[DFT (PBEsol)] Ru₂CoNiAl₄ (R-3m), Ni_{Co}⁰, 32-atom host supercell (remark: doubtful): density of states within about 0.4 eV of the Fermi level = 0.241 states/eV per atom
[GFN1-xTB (tight binding)] Ge₄SiC (P3m1): density of states within about 0.4 eV of the Fermi level = 0.159 states/eV per atom
[LAK] Sc2BC2 (Fmmm): density of states within about 0.4 eV of the Fermi level = 0.332 states/eV per atom
[DFT (PBE)] CsCl-type TiRu, Ti_{Ru}⁰, 32-atom host supercell: density of states within about 0.4 eV of the Fermi level = 0.483 states/eV per atom
[r2SCAN+rVV10] IrCoCuAl₃ (P4mm): density of states within about 0.4 eV of the Fermi level = 0.227 states/eV per atom, spin polarisation near the Fermi level = 2.89 %, largest spin moment on one atom = 0.740 μB
[DFT (PBE)] LuFe₂ (Fd-3m): density of states within about 0.4 eV of the Fermi level = 0.856 states/eV per atom, spin polarisation near the Fermi level = -4.28 %, largest spin moment on one atom = 1.822 μB; vs measured: ordered moment 1.67 μB (for Fe, polarized neutron scattering)
[DFT (LDA)] InGaAsSb (R3m), neutral As-on-Sb antisite, 28-atom cell: density of states within about 0.4 eV of the Fermi level = 0.122 states/eV per atom
[DFT (PBE)] Mg₅Ge (R32), V_{Mg}⁰ (next to 3 Ge and 9 Mg), 24-atom host supercell: density of states within about 0.4 eV of the Fermi level = 0.429 states/eV per atom
[optB88-vdW] HfMoN₂ (P-6m2): density of states within about 0.4 eV of the Fermi level = 0.296 states/eV per atom
[DFT (PBEsol)] In₄BAs₂Sb₃ (Cm), Sn_{In} (next to 4 Sb), sublattice concentration 1/12: density of states within about 0.4 eV of the Fermi level = 0.151 states/eV per atom
[DFT (PBEsol)] PdZnAl6 (Pmmm), neutral Al vacancy (site 1 of 3), 32-atom cell: density of states within about 0.4 eV of the Fermi level = 0.379 states/eV per atom
[DFT (LDA)] WSiC₂ (P6₃mc), Nb_{W}, sublattice concentration 1/8: density of states within about 0.4 eV of the Fermi level = 0.393 states/eV per atom
[DFT (PBEsol)] FeCSe₃ (R-3c): density of states within about 0.4 eV of the Fermi level = 0.530 states/eV per atom, spin polarisation near the Fermi level = 9.14 %, largest spin moment on one atom = 1.378 μB
[DFT (PBEsol)] HfMoSi₂C₄ (P3m1), V_{Si}⁰ (site 1 of 2), 32-atom host supercell: density of states within about 0.4 eV of the Fermi level = 0.369 states/eV per atom
[DFT (PBEsol)] B8 AlP, C_{P}, -0.5% biaxial strain in the (0001) plane, 1/36 doping (remark: doubtful): density of states within about 0.4 eV of the Fermi level = 0.190 states/eV per atom
[DFT (PBEsol)] Ti2Ni2GeSi (P21/m): density of states within about 0.4 eV of the Fermi level = 0.539 states/eV per atom